DFT results

Q: What does r2SCAN give for Al1 Br6 Cs2 Cu1 (space group Fm-3m, #225)?
A: The atomic volume is 29 Å^3/atom.

Q: What does r2SCAN give for Ba3 Sn2 (space group P43212, #96) (-0.5% [001] uniaxial strain)?
A: The elastic strain energy is 0.198 meV/atom and the tension-positive uniaxial stress is -0.243 GPa.

Task: estimate the rigid-ion Morse (force field) result for high-temperature clinoenstatite (MgSiO3) (space group C2/c, #15) (biaxially strained by +1% in the (010) plane).
Answer: atomic volume 11 Å^3/atom
In experiments on unstrained MgSiO3 (Pbca), the volume is 10.41 Å³/atom (diffraction).

Q: What does PBE give for ordered Sn0.2Si0.8C (space group P3m1, #156) ((0001) in-plane biaxial strain of +1.5%, no out-of-plane cell relaxation)?
A: The theoretical direct band gap is 2.489 eV.

Q: What does PBE0 give for ordered Sc0.75In0.25N (space group C2/m, #12) (+1.5% [001] uniaxial strain)?
A: The theoretical direct band gap is 2.693 eV.

Task: estimate the PBE result for Cu1 Ru1 Ti1 W1 (space group P4mm, #99).
Answer: DOS within ~0.2 eV of EF 0.482 states/eV per atom, mean magnitude of the group velocity on the Fermi surface 3.631 10⁵ m/s, ħω_p (directional average) 3.537 eV, bare in-plane plasma frequency ωp,ab 3.995 eV, unscreened plasma frequency along c 2.368 eV and mean ρ0 × λ over crystal directions 17.00 10⁻¹⁶ Ω m²

Task: estimate the r2SCAN result for O4 Ti1 V1 (space group Pc, #7) (+1.5% [001] uniaxial strain).
Answer: net spin moment 0.2 μB per atom

Q: What does PET-OMat-S (machine-learned potential) give for Al2 Ca1 Hf1 O6 (space group Imm2, #44)?
A: The atomic volume is 10 Å^3/atom.